First-principles data

With r2SCAN, we obtain for Ba2PdO3 (space group Immm) a volume of 17.5 Å^3/atom. Measurements on it find a volume of 17.39 Å³/atom (diffraction).

Calculations on monoclinic Hf$_3$Cu$_2$Ga$_4$ (space group Cm, no. 8) with r2SCAN yield a volume of 16.2 Å^3/atom.

With r2SCAN, we obtain for monoclinic CrMn$_3$P$_4$ (space group Pm, no. 6) a volume of 13.8 Å^3/atom.

Calculations on cubic Ca$_3$Pd$_{20}$Ge$_6$ (space group Fm$\bar{3}$m, no. 225) with r2SCAN yield a volume of 16.5 Å^3/atom.

Calculations on hexagonal TaNb$_2$B$_6$ (space group P6/mmm, no. 191) with r2SCAN yield a volume of 9.2 Å^3/atom.

With r2SCAN, we obtain for cubic calcium nitride (space group Ia$\bar{3}$, no. 206) (nonmagnetic calculation) a volume of 18.5 Å^3/atom.

Calculations on trigonal Sr$_3$MgSb$_2$O$_9$ (space group P$\bar{3}$m1, no. 164) with r2SCAN yield a volume of 12.7 Å^3/atom.

With r2SCAN, we obtain for trigonal silver aluminum sulfide (space group P3m1, no. 156) a volume of 18.4 Å^3/atom. Measurements on it find a volume of 18.14 Å³/atom (diffraction).

With r2SCAN, we obtain for V5Cr (space group Cmmm) a volume of 13.0 Å^3/atom.

Calculations on orthorhombic Sr$_3$SnI$_2$ (space group Immm, no. 71) with r2SCAN yield a volume of 40.9 Å^3/atom.

Calculations on V3Si2O8 (space group Cmce) with r2SCAN yield a volume of 10.0 Å^3/atom.

With HSE06, we obtain for InPS4 (space group I-4) a volume of 25.4 Å^3/atom. Experimentally, it has a volume of 23.87 Å³/atom (diffraction).

Calculations on triclinic CaAs$_2$P (space group P$\bar{1}$, no. 2) with r2SCAN+rVV10 yield a volume of 22.0 Å^3/atom.

Calculations on hexagonal cesium magnesium bromide (space group P6$_3$/mmc, no. 194) with r2SCAN+rVV10 yield a volume of 31.8 Å^3/atom.

Calculations on triclinic Rb$_2$Mg(H$_2$P$_2$O$_7$)$_2$·2H$_2$O (space group P$\bar{1}$, no. 2) with r2SCAN+rVV10 yield a volume of 11.5 Å^3/atom.

With r2SCAN, we obtain for tetragonal NaYZn$_2$F$_8$ (space group I422, no. 97) a volume of 12.3 Å^3/atom.

Calculations on B2 ZrZn with r2SCAN yield a volume of 18.4 Å^3/atom. When it is measured, the volume is 18.56 Å³/atom (diffraction).

With r2SCAN, we obtain for tetragonal LaMo$_2$Si$_2$C (space group P4/mmm, no. 123) a volume of 16.4 Å^3/atom.

With r2SCAN+rVV10, we obtain for orthorhombic CdAlSbS (space group Pca2$_1$, no. 29) a volume of 26.7 Å^3/atom.

With r2SCAN, we obtain for tetragonal Ba$_3$AlO$_5$ (space group I4/mcm, no. 140) a volume of 16.9 Å^3/atom.

With r2SCAN, we obtain for tetragonal Li$_2$BaSe$_2$ (space group I4/mmm, no. 139) a volume of 23.1 Å^3/atom.

Calculations on CsCl-type TbZn with PBEsol yield a volume of 21.7 Å^3/atom. Experimentally, it has a volume of 22.67 Å³/atom (diffraction).

With r2SCAN, we obtain for tetragonal La$_2$InGa$_2$ (space group P4/mbm, no. 127) a volume of 26.5 Å^3/atom.

With r2SCAN, we obtain for monoclinic Ce$_3$As$_2$N$_2$ (space group C2/m, no. 12) a volume of 20.9 Å^3/atom.